C6H17SbN2O5 [No. 2] by rVV10 -> E_f -0.46 eV/atom
LaCoPtSi2 [No. 129], at the lattice parameters of LaIrPtSi2 by PBEsol+DMFT -> maximum dynamically screened moment of a d shell in the paramagnetic state 0.370 μB, maximum short-time (τ = 0) d-shell moment 1.436 μB, m*/m_band 1.472
tin selenide [No. 129] by rev-vdW-DF2 -> theoretical band gap 0.00 eV; vs expt.: SnSe (Pnma): band gap 0.9 eV (indirect)
Sr2GaP2O8F2 [No. 14] by r2SCAN+D3(BJ)-ATM -> mean atomic volume 12.7 Å³/atom
ScNb4Fe5 [No. 123] by WC -> E_f -0.14 eV/atom
MgBe3Se4 [No. 215], +3% (001) biaxial strain by PET-OMat-S (machine-learned potential) -> mean atomic volume 20.2 Å³/atom
NiRhPdGa [No. 216] by WC -> density of states within about 0.2 eV of the Fermi energy 1.112 states/eV per atom, average band velocity magnitude at EF 1.730 10⁵ m/s, spin polarisation in the vicinity of the Fermi level -69.54 %, maximum local spin moment 0.621 μB
ZrPt2In [No. 225] by r²SCAN -> density of states within about 0.4 eV of the Fermi energy 0.534 states/eV per atom
CaZrPb2O6 [No. 99], at the lattice parameters of CaTiPb2O6 by GW (G0W0 from PBE) -> theoretical band gap 1.89 eV
Sc5Sb4S [No. 87] by GGA-PBEsol -> bulk modulus 76 GPa
In4Cd3 [No. 166], at a pressure of 3 GPa by r²SCAN -> ρ_calc 8.001 g/cc, mean distance to the closest neighbouring atom 3.101 angstrom, change in cell volume -6.613 %
anti-CdCl2-type Cs2O [R-3m] by LDA -> mean atomic volume 30.6 Å³/atom; vs expt.: volume 33.10 Å³/atom (diffraction)
CsIF2 [No. 194] by PET-MAD-S 1.6 (machine-learned potential) -> elastic constant C11 20.55 GPa, elastic constant C12 9.26 GPa, elastic constant C13 10.39 GPa, elastic constant C33 18.24 GPa, elastic constant C44 -1.73 GPa
Zr4C2AsSe [P-6m2] by r2SCAN+rVV10 -> theoretical band gap 0.00 eV
ordered InAs0.875Sb0.125 [No. 115], +2.4% (001) biaxial strain by HSE12 (remark: doubtful: the k-mesh, or the interpolation on it, may be too coarse) -> strain energy 10.07 meV per atom, mean biaxial stress (tension positive) 2.131 GPa
manganese hexafluorotitanate [No. 225], -1.5% (111) biaxial strain by HSE -> maximum local spin moment 4.226 μB
vanadium aluminum carbide [No. 166] by EV93 -> density of states within about 0.2 eV of the Fermi energy 0.877 states/eV per atom, average band velocity magnitude at EF 2.391 10⁵ m/s
9R lithium by LDA -> longitudinal sound speed in the polycrystalline material 6.448 km s⁻¹, S-wave velocity of the polycrystalline material 3.424 km s⁻¹, Debye temperature from elastic wave velocities 428.4 K; vs expt.: Li (Im-3m): longitudinal speed of sound 6030 m/s; Li (phase not stated): transverse speed of sound 2820 m/s, or 2.82 km/s (83 K), Debye temperature 344 K (limit as T approaches 0 K)
Sc2MnCuGa4 [Amm2] by WC (remark: doubtful: it includes the strain energy of another functional's geometry) -> E_f -0.45 eV/atom
K4ZnAsP [No. 160] by HSE06@PBE -> theoretical band gap 1.47 eV
ScInS3 [No. 10] by HSE -> average first-shell bond length around the S site 2.454 angstrom
Sc2CrNi9 [No. 123] by PET-OMat-S (machine-learned potential) -> mean atomic volume 12.1 Å³/atom
Ag4Bi [No. 12] by optB86b-vdW -> theoretical band gap 0.00 eV
CoPt2Cu2 [No. 164] by AM05 -> density of states within about 0.2 eV of the Fermi energy 0.803 states/eV per atom, spin polarisation in the vicinity of the Fermi level -54.05 %, maximum local spin moment 1.810 μB
TaW3S5Se3 [No. 8] by r2SCAN+D3(BJ) -> mean atomic volume 19.3 Å³/atom
Sr2Fe2O5 [Pbcm], -0.8% uniaxial strain along [010] by r2SCAN+rVV10 -> density of states within about 0.4 eV of the Fermi energy 0.175 states/eV per atom, spin polarisation in the vicinity of the Fermi level -62.57 %, maximum local spin moment 3.806 μB; vs expt.: unstrained Sr2Fe2O5 (Pnma): ordered moment 4.5 μB (for Fe, 77 K)
In3Ag2Co2Sb3 [No. 156] by PET-OMat-S (machine-learned potential) -> E_f 0.01 eV/atom
ordered Cd0.375Zn0.625S0.75Te0.25 [No. 156] by HISS+SOC -> theoretical band gap 1.24 eV
VW2 [No. 11] by GGA-PBEsol -> index of refraction at 193 nm 1.126
Fe3Zn [R-3m], no spin by MS-PBEl -> density of states within about 0.4 eV of the Fermi energy 1.431 states/eV per atom
ordered W0.75Mo0.25O3 [No. 107] by LAK -> median energy of optical transitions 5.000 eV
ordered Sn2NTe0.5Se0.5 [No. 187] by GGA-PBEsol -> mean atomic volume 20.2 Å³/atom